Simulation summary

We ran hybrid DFT (HSE06) on C₈H₂₂Br₂Si₃ (space group C2/c) and found that its calculated Eg^dir is 4.94 eV and its calculated band gap including spin-orbit coupling is 4.91 eV.
When KCd(CO3)F (space group P-6c2) is calculated with hybrid DFT (HSE06), the calculated Eg^dir is 4.92 eV and the calculated band gap including spin-orbit coupling is 4.92 eV. Experimentally, KCd(CO3)F (P-6m2) has an optical gap of 5.46 eV (powder, UV-vis diffuse reflectance) and an optical gap of 5.11 eV (powder, diffuse reflectance).
When Li₄Mn₃Cr(PO₄)₄ (space group Pm) is calculated with hybrid DFT (HSE06), the calculated Eg^dir is 3.73 eV.
When Rb₄SnO₃ (space group Cc) is calculated with hybrid DFT (HSE06), the calculated Eg^dir is 2.75 eV, the calculated band gap including spin-orbit coupling is 2.69 eV and the calculated direct band gap with SOC is 2.75 eV.